Simulation summary

Ba2HgO3 (space group R-3m)
functional: r2SCAN+rVV10
static εr: 15

NaBaAs (space group P-62m)
functional: hybrid DFT (HSE06)
theoretical E_gap: 1.4 eV

K2TiO3 (space group Cmcm), gap: G0W0
functional: the Bethe-Salpeter equation (on r2SCAN's bands)
BSE binding energy of the lowest singlet exciton: 1.643 eV
splitting between the lowest singlet and the lowest bright exciton: 15 meV
E(first non-dark singlet) − E(S1): 15 meV
total oscillator strength density of the lowest-lying bright exciton: 0.59 per nm³
f_osc (first bright exciton, optimal polarization): 1.8 per nm³
singlet–triplet exchange splitting of the lowest exciton: 63.2 meV

KMg3In2 (space group P6/mmm)
functional: DFT (r2SCAN)
net spin moment: 0.0 Bohr magnetons per atom

Ba3Zn2As2O2 (space group R-3m)
functional: DD-r2SCANH with spin-orbit coupling
DD-r²SCANH direct–fundamental gap difference Eg,dir − Eg: 0.03 eV

Y2Ti3MoO12 (space group P-1)
functional: hybrid DFT (HSE06)
theoretical smallest direct band-gap energy Eg,dir: 3.55 eV

LuIr2BeSi (space group I4mm), element: Ir
functional: PBEsol, harmonic
softest optical mode frequency at q = 0 in GGA-PBEsol (negative if unstable): 104 cm⁻¹
ω_max(Γ) (PBEsol, no NAC): 563 cm⁻¹
lowest cell-doubling zone-boundary phonon frequency from PBEsol (imaginary frequencies given as negative): 64 cm⁻¹
largest imaginary phonon frequency from PBEsol (shown as negative, 0 if none): 0 cm⁻¹
highest phonon frequency calculated with PBEsol: 563 cm⁻¹
average phonon frequency (PBEsol): 249 cm⁻¹

Sb2TeSe2 (space group R-3m)
functional: r2SCAN+rVV10
crystallographic density Dx: 6.07 g/cm³
cohesive energy (E_coh): 2.89 eV per atom

HgBi4P2 (space group C2/m)
functional: hybrid DFT (HSE06)
theoretical E_gap: 0.0 eV

CrB-type SrSi (space group Cmcm)
functional: rev-vdW-DF2
atomic volume: 27 Å³ per atom
experimental value: volume = 27.64 Å³/atom (diffraction)

K2HgO2 (space group I4/mmm)
functional: DFT (r2SCAN)
effective mass of electrons: 1.04 m_e

CaVO3Cl (space group Pnma)
functional: DFT (r2SCAN)
atomic volume: 18 Å³ per atom

Na3(BF4)F2 (space group P21/m)
functional: r2SCAN, of the electrons alone, at long wavelengths
birefringence Δn: 0.003
refractive index n: 1.336

BaSb2Te2S2 (space group P-1)
functional: DFT (r2SCAN)
E_f: -0.9 eV per atom

Rb2Hg3Se4 (space group Cm)
functional: r2SCAN+rVV10
effective mass of electrons: 0.17 m_e

SnP2S6 (space group Pnn2)
functional: r2SCAN+rVV10
crystallographic density Dx: 3.13 g/cm³
cohesive energy (E_coh): 3.55 eV per atom

Sc2SiH2 (space group P-3m1)
functional: DFT (r2SCAN)
atomic volume: 13 Å³ per atom

ZrIrSb (space group F-43m)
functional: DFT (r2SCAN)
ε_inf: 14.68
minimum optical phonon frequency at q = 0: 169 cm⁻¹
highest vibrational frequency: 225 cm⁻¹

rocksaline MgWN2
functional: DFT (r2SCAN)
atomic volume: 10 Å³ per atom

K2CaBeF6 (space group I-42m)
functional: the learned potential PET-MAD, at its own relaxed structure and not DFT's
V0 (MLIP-relaxed structure): 15.11 Å³ per atom
MLIP formation energy (MLIP-relaxed structures): -3.513 eV per atom
machine-learned force field energy above the hull of competing phases at MLFF-optimised geometries: 103 meV atom⁻¹

PbThTe (space group I4/mmm), wavelength: 1550, thickness: 10
functional: r2SCAN+rVV10
b* value: -3
chroma in the L*a*b* color space: 4
solar absorption efficiency of a flat surface: 52 %
T_vis (daylight, 10 nm thick film): 24 %
energy width of the hyperbolic regime: 0.63 eV
difference in %R between polarizations (λ = 1550 nm): 46 points

Ti2MoB2 (space group P4/mbm)
functional: DFT (PBEsol)
Allen–Dynes logarithmic average frequency: 34.6 meV
clean-limit London penetration depth: 45 nm
clean-limit coherence length: 2474 nm
electron–phonon coupling constant times mean square phonon energy: 572 meV²

wolframite-type ScTaO4
functional: DFT (r2SCAN)
ε_inf: 4.67

Sc2BiAs (space group P6_3/mmc)
functional: DFT (r2SCAN)
crystallographic density Dx: 6.54 g/cm³
energy relative to competing phases: 12 meV atom⁻¹
cohesive energy (E_coh): 4.51 eV per atom
electronic density of states at the Fermi level N(EF): 0.23 per eV per atom